{"compound": "SrO", "space_group": "P4/nmm, tetragonal", "method": "rev-vdW-DF2", "remark": "doubtful", "direction-averaged hole mass mh (harmonic mean) [m_e]": 1.465}
{"compound": "SrAl2HfO6", "space_group": "R32, rhombohedral", "system": "at 4 GPa", "method": "DFT (PBEsol)", "remark": "doubtful", "direction-averaged hole mass mh (harmonic mean) [m_e]": 1.042}
{"compound": "Li2S", "space_group": "Fm-3m, cubic", "system": "on the lattice of Li2Se", "method": "DFT (PBE)", "direction-averaged hole mass mh (harmonic mean) [m_e]": 0.787, "Voigt–Reuss–Hill shear modulus [GPa]": 23.55, "Hill Young's modulus EH [GPa]": 51.66, "elastic stiffness constant C11 [GPa]": 60.14, "elastic stiffness constant C12 [GPa]": 1.97}
{"compound": "ZrSSe", "system": "sheet", "method": "vdW-DF-C09", "direction-averaged hole mass mh (harmonic mean) [m_e]": 0.194}
{"compound": "LaAlO3", "space_group": "P3m1, trigonal", "method": "DFT (r2SCAN)", "direction-averaged hole mass mh (harmonic mean) [m_e]": 8.196}
{"compound": "Y2InGaO6", "space_group": "R3, rhombohedral", "system": "at 12 GPa", "method": "WC", "remark": "doubtful", "direction-averaged hole mass mh (harmonic mean) [m_e]": 2.357}
{"compound": "Lu2GaAlO6", "space_group": "R3, rhombohedral", "method": "DFT (PBE)", "remark": "doubtful", "direction-averaged hole mass mh (harmonic mean) [m_e]": 2.527}
{"compound": "Sb4S3Se3", "space_group": "Pm", "system": "-0.5% uniaxial strain along [010]", "method": "PBE+D3(BJ)", "direction-averaged hole mass mh (harmonic mean) [m_e]": 0.554, "E_strain [meV atom⁻¹]": 0.146, "stress along the uniaxial loading direction (positive for tension) [GPa]": -0.362}
{"compound": "GeBiSbTe4", "space_group": "R3m, rhombohedral", "system": "-1.5% biaxial strain in the (0001) plane, other dimensions held", "method": "rev-vdW-DF2", "remark": "doubtful: the gap is so narrow that the bands may be inverted", "direction-averaged hole mass mh (harmonic mean) [m_e]": 0.326}
{"compound": "YCoO3", "space_group": "R-3c, rhombohedral", "method": "DFT (PBEsol)", "remark": "doubtful: the gap is so narrow that the bands may be inverted", "direction-averaged hole mass mh (harmonic mean) [m_e]": 2.508}
{"compound": "Mg2SnSiO6", "space_group": "R3, rhombohedral", "system": "+3% uniaxial strain along [0001]", "method": "DFT-LDA", "remark": "doubtful", "direction-averaged hole mass mh (harmonic mean) [m_e]": 2.019}
{"compound": "Ga5AlP6", "space_group": "P3m1, trigonal", "system": "+4.5% shear strain between [0001] and [1-100]", "method": "DFT (PBEsol)", "remark": "doubtful: the result may have an error that comes from the set-up or the analysis", "direction-averaged hole mass mh (harmonic mean) [m_e]": 0.235}
{"compound": "ZrPtS2Se2", "space_group": "P2/m, monoclinic", "method": "PBE+D3(BJ)", "direction-averaged hole mass mh (harmonic mean) [m_e]": 0.483}
{"compound": "cubic BaTiO3", "system": "+2.4% biaxial strain in the (001) plane", "method": "DFT (PBEsol)", "remark": "doubtful", "direction-averaged hole mass mh (harmonic mean) [m_e]": 1.178}
{"compound": "Lu2ScAlO6", "space_group": "I4/m, tetragonal", "method": "DFT (PBE)", "remark": "doubtful", "direction-averaged hole mass mh (harmonic mean) [m_e]": 1.087}
{"compound": "ZrS2", "space_group": "P21/c, monoclinic", "system": "+2.4% biaxial strain in the (001) plane", "method": "DFT-LDA", "direction-averaged hole mass mh (harmonic mean) [m_e]": 0.440}
{"compound": "InGaO3", "space_group": "R32, rhombohedral", "method": "DFT (PBE)", "remark": "doubtful", "direction-averaged hole mass mh (harmonic mean) [m_e]": 2.211}
{"compound": "Ge3Si3N8", "space_group": "R3, rhombohedral", "method": "GLLB-SC", "remark": "doubtful", "direction-averaged hole mass mh (harmonic mean) [m_e]": 1.616}
{"compound": "NaBr", "space_group": "Fm-3m, cubic", "system": "on the lattice of AgBr", "method": "optB88-vdW", "direction-averaged hole mass mh (harmonic mean) [m_e]": 0.934, "Voigt–Reuss–Hill shear modulus [GPa]": 15.70, "Hill Young's modulus EH [GPa]": 40.33, "elastic stiffness constant C11 [GPa]": 68.89, "elastic stiffness constant C12 [GPa]": 12.37, "experiment": "unstrained NaBr (Fm-3m): Young's modulus 29 GPa, C12 9.86 GPa (4.2 K); unstrained NaBr (cubic, Fm-3m): C11 39.7 GPa (single crystal, 300 K); unstrained NaBr (rock salt, Fm-3m): shear modulus 11.57 GPa (295 K, Hill average of single-crystal constants, ultrasonic pulse)"}
{"compound": "Zr2TiGeO8", "space_group": "Cm, monoclinic", "system": "at 15 GPa", "method": "DFT (PBEsol)", "remark": "doubtful", "direction-averaged hole mass mh (harmonic mean) [m_e]": 4.149}
{"compound": "ScInGa2O6", "space_group": "Cm, monoclinic", "system": "+1% biaxial strain in the (001) plane", "method": "DFT (PBE)", "remark": "doubtful", "direction-averaged hole mass mh (harmonic mean) [m_e]": 5.138}
{"compound": "W2MoO9", "space_group": "Cmmm, orthorhombic", "system": "+2% biaxial strain in the (001) plane, other dimensions held", "method": "DFT (PBE)", "remark": "doubtful: the gap is so narrow that the bands may be inverted", "direction-averaged hole mass mh (harmonic mean) [m_e]": 1.961}
{"compound": "InGaScAlO6", "space_group": "Cm", "system": "+0.75% biaxial strain in the (001) plane", "method": "DFT (PBE)", "remark": "doubtful", "direction-averaged hole mass mh (harmonic mean) [m_e]": 2.323}
{"compound": "cubic CsPbBr3", "method": "DFT (PBEsol)", "direction-averaged hole mass mh (harmonic mean) [m_e]": 0.113, "experiment": "CsPbBr3 (Pnma): hole mass 0.26 m_e (angle-resolved photoelectron spectroscopy)"}
{"compound": "Sc7InN8", "space_group": "C2/m, monoclinic", "system": "+2.25% uniaxial strain along [010]", "method": "DFT-LDA", "direction-averaged hole mass mh (harmonic mean) [m_e]": 0.385}
{"compound": "SnSi5Ge6", "space_group": "P-4m2", "system": "+1.12% shear strain between [110] and [001]", "method": "DFT (PBEsol)", "remark": "doubtful: the gap is so narrow that the bands may be inverted", "direction-averaged hole mass mh (harmonic mean) [m_e]": 0.118}
{"compound": "Sb2Se3", "space_group": "Pnma, orthorhombic", "method": "PBE+D3(BJ)", "direction-averaged hole mass mh (harmonic mean) [m_e]": 0.416}
{"compound": "Ba2ZrTiO6", "space_group": "P4/mmm, tetragonal", "system": "+2.4% biaxial strain in the (001) plane, other dimensions held", "method": "DFT (PBE)", "direction-averaged hole mass mh (harmonic mean) [m_e]": 1.248}
{"compound": "AsCl3", "system": "nanosheet", "method": "GLLB-SC", "direction-averaged hole mass mh (harmonic mean) [m_e]": 2.915}
{"compound": "CaMgF4", "space_group": "Cmc21", "system": "at 16 GPa", "method": "DFT (PBE)", "remark": "doubtful", "direction-averaged hole mass mh (harmonic mean) [m_e]": 3.175}
{"compound": "Bi2MoO6", "space_group": "Cmce, orthorhombic", "method": "GLLB-SC", "remark": "doubtful", "direction-averaged hole mass mh (harmonic mean) [m_e]": 2.412}
{"compound": "InGaS2", "space_group": "P63mc, hexagonal", "method": "DFT-LDA", "direction-averaged hole mass mh (harmonic mean) [m_e]": 0.254}